Computed values

At the r2SCAN level, Cu21SiGe2 (space group Immm) shows a volume of 11.7 Å³/atom. At the PBEsol level, L12 AgCu3 shows a volume of 12.7 Å³/atom. At the PET-MAD-S 1.6 (machine-learned potential) level, Ta8Pt (space group Fmmm) shows a volume of 17.6 Å³/atom. According to r2SCAN, Ni6Au2Sn4BiSb (space group P1) has a volume of 17.6 Å³/atom. At the PET-OMat-S (machine-learned potential) level, LaIrRhSnP (space group P4/nmm) shows a volume of 19.1 Å³/atom. According to r2SCAN, CuZn2Al (space group I4/mmm) has a volume of 13.7 Å³/atom. According to PET-OMat-S (machine-learned potential), Y8CoAgAu (space group Cm) has a volume of 26.7 Å³/atom. According to PBEsol, CsRbCd2Sb2 (space group P4mm) has a volume of 34.4 Å³/atom. According to r2SCAN, Pd3NiSiGe3 (space group Pm) has a volume of 15.1 Å³/atom. At the MACE-MPA-0 (machine-learned potential) level, FeRh2Al8 (space group Immm) (remark: not the ground state) shows a volume of 14.5 Å³/atom. According to r2SCAN, CuAlSTe (space group Ama2) has a volume of 22.6 Å³/atom. At the r2SCAN+rVV10 level, TiPtSe2Te2 (space group Cm) shows a volume of 24.4 Å³/atom. According to PBEsol, Mg2ZrO4 (space group C2/m) has a volume of 12.8 Å³/atom. According to r2SCAN, MgCdSn8Te10 (space group P4/m) has a volume of 31.4 Å³/atom. According to PBEsol, Cu2Sn2As3Sb (space group C2) has a volume of 24.8 Å³/atom. In experiments on Mn (I-43m), the volume is 12.21 Å³/atom (298 K, diffraction). According to PBEsol, Mn (space group P63/mmc) has a volume of 10.3 Å³/atom. In experiments on Cr2TeO6 (P42/mnm), the volume is 10.35 Å³/atom (diffraction). At the SevenNet-l3i5 (machine-learned potential) level, Cr2TeO6 (space group P42/mnm) shows a volume of 10.9 Å³/atom. At the r2SCAN level, InGa4N2As3 (space group R3m) shows a volume of 18.9 Å³/atom. According to r2SCAN, Ba2HfSe4 (space group P2_1/m) has a volume of 33.8 Å³/atom. At the PBEsol level, CsRb3Sr4Sb4 (space group I4mm) shows a volume of 44.8 Å³/atom. At the HSE06 level, SnCdHg2S4 (space group I-4) shows a volume of 27.8 Å³/atom. At the r2SCAN level, Sc2Mn3ZnCd3 (space group Cm) shows a volume of 16.3 Å³/atom. According to MACE-MPA-0 (machine-learned potential), Y3Au4Ga2 (space group C2/m) has a volume of 21.6 Å³/atom. At the r2SCAN level, LiCuGa2Se4 (space group I-42m) shows a volume of 22.4 Å³/atom.